InN by r2SCAN+D3(BJ) (remark: doubtful: the gap is so narrow that the bands may be crossed or inverted) => theoretical band gap 0.1 eV [lab value: band gap = 0.67 eV (wurtzite, 300 K)]
hexagonal Li3P [P63/mmc], (10-10) surface, 3.6 Å film by DFT (PBE) => electron affinity 2.1 eV
Al5Ga2As5Sb2 [Cm], tin dopant on an aluminum site (Sn(Al)) (site 1 of 5), 1-in-15 replacement by PBEsol+D3(BJ) (remark: doubtful: it includes the strain energy of another functional's geometry) => substitution energy 1.3 eV
ordered In0.5Ga0.5Se [R3m] by PET-OMat-S+D3(BJ) (machine-learned potential) => formation energy -0.5 eV per atom
RuBiO3 [R3c], cadmium dopant on a bismuth site (Cd(Bi)), 1-in-6 replacement by DFT (PBEsol) => lattice constant a 5.688 Å, lattice constant c 12.53 Å, mean distance from the doped site to its 6 nearest neighbours 2.499 Å, change in volume per atom -0.675 %
BiGaSr6O2 [P4/mmm] by HSE06+D3(BJ)-ATM (remark: doubtful: the step to a band edge, which was taken from another method's bands, may not hold here) => theoretical band gap 0.0 eV
HfSiC2 [Cm] by DFT (PBEsol) => theoretical band gap 0.7 eV
ordered CdS0.5Te0.375Se0.125 [P3m1] by PET-OMAD-S (machine-learned potential) => shear modulus (Hill average) 12.67 GPa, Young's modulus (Hill average) 35.01 GPa, elastic constant C11 67.88 GPa, elastic constant C12 40.81 GPa, elastic constant C13 36.38 GPa, elastic constant C33 80.93 GPa
alpha-CsHF2(100) surface [I4/mcm], 15.3 Å thin film by HSE06@PBE => electron affinity 0.8 eV
2H β-GaSe, ultrathin sheet, N = 3 layers by PBE+D3(BJ) => hole mass (harmonic mean over directions) 1.791 m_e
ordered WSe0.5Te1.5, ultrathin sheet by DFT (PBEsol) (remark: doubtful) => ionization potential 4.5 eV
w-BN(10-10) surface [P63mc], 11.0 Å thin film by MS2 => electron affinity 2.3 eV [lab value: BN (cubic, F-43m): electron affinity = -0.3 eV]
Hf2Pd [I4/mmm], (110) surface, 6.9 Å film by DFT (PBEsol) (remark: doubtful) => density of states within about 0.2 eV of the Fermi level 1.189 states/eV per atom
SnSi5Ge6 [Pm] by DFT (PBE) (remark: doubtful: it includes the strain energy of another functional's geometry) => formation energy 0.1 eV per atom
Ti3Co3Ge2Si [P-62m] by DFT (PBEsol) => lattice constant a 6.073 Å, lattice constant c 3.659 Å
InAs by SevenNet-l3i5 (machine-learned potential) => volume 30 Å³ per atom [lab value: volume = 27.79 Å³/atom (diffraction)]
SnPt2Se6 [P-3m1], In substituting for Pt, 25% In by DFT-LDA (remark: doubtful: it relaxed to a cell whose proportions differ from the given one's by over 8%) => density of states within about 0.4 eV of the Fermi level 0.311 states/eV per atom
ordered Mg0.75Zn0.25O(110) surface [P4/mmm], 4.2 Å thin film by DFT (PBE) (remark: doubtful: it includes the strain energy of another functional's geometry) => surface energy 0.9 J/m²
MgZn5GaAl3O12 [Cm] by DFT (PBE) => mean electron effective mass 0.26 electron masses
Pt [Fm-3m] by DFT-LDA => bulk modulus 312 GPa [lab value: bulk modulus = 277 GPa (isothermal)]
ordered PtGe0.5Si0.5 [Pmc21], iron dopant on a platinum site (Fe(Pt)) (next to 4 Ge, 4 Pt and 2 Si), 1-in-16 replacement by DFT (PBEsol) => substitution energy 0.3 eV
HfGeTe4(110) surface [Cmc21], 11.5 Å thin film by HSE06@PBE => theoretical band gap 1.1 eV [lab value: bulk HfGeTe4 (Cmc21): optical gap = 0.6 eV (assuming an indirect gap, at room temperature, from a Tauc plot of absorption)]
Fe2PtNi3 [P4/mmm], (110) surface, 3.6 Å film by WC => density of states within about 0.2 eV of the Fermi level 1.094 states/eV per atom, spin polarisation near the Fermi level -65.40 %, largest spin moment on one atom 3.064 μB
MoN, (11-20) film, about 7 Å thick, with Ti for the outermost Mo by DFT (PBE) => net magnetic moment 0.1 μB per atom